Computed values

Q: What does DFT (PBE) give for Co₇Cu (No. 123)?
A: The lattice constant a is 2.492 angstrom, the c-axis lattice parameter is 14.19 angstrom, the mass per unit volume is 8.974 g/cm3, the average nearest-neighbour interatomic distance is 2.472 angstrom, the smallest first-neighbour distance of cobalt is 2.457 angstrom and the longest Co bond length in the first coordination shell is 2.567 angstrom.

When unstrained Cl5CsSn2 (I4/mcm) is measured, a = 8.153, c = 14.882 Å (diffraction structure refinement).
Q: What does DFT (PBE) give for Cl₅CsSn₂ (No. 140) (-1% (001) biaxial strain)?
A: The lattice constant a is 8.146 angstrom, the c-axis lattice parameter is 15.69 angstrom, the mass per unit volume is 3.494 g/cm3, the average nearest-neighbour interatomic distance is 2.792 angstrom, the smallest first-neighbour distance of cesium is 3.662 angstrom and the longest Cs bond length in the first coordination shell is 3.922 angstrom.

Q: What does DFT (PBE) give for ordered Si₀.₅Ge₀.₅ (No. 187) (P = 0.5 GPa)?
A: The lattice constant a is 3.943 angstrom, the c-axis lattice parameter is 13.03 angstrom, the mass per unit volume is 3.812 g/cm3, the average nearest-neighbour interatomic distance is 2.417 angstrom, the smallest first-neighbour distance of silicon is 2.388 angstrom and the longest Si bond length in the first coordination shell is 2.437 angstrom.

Task: estimate the DFT (PBEsol) result for Mg₃Na₂P₂S (No. 123) (-2.4% (001) biaxial strain).
Answer: lattice constant a 3.755 angstrom, c-axis lattice parameter 10.24 angstrom, mass per unit volume 2.450 g/cm3, average nearest-neighbour interatomic distance 2.582 angstrom, smallest first-neighbour distance of sodium 2.655 angstrom and longest Na bond length in the first coordination shell 3.278 angstrom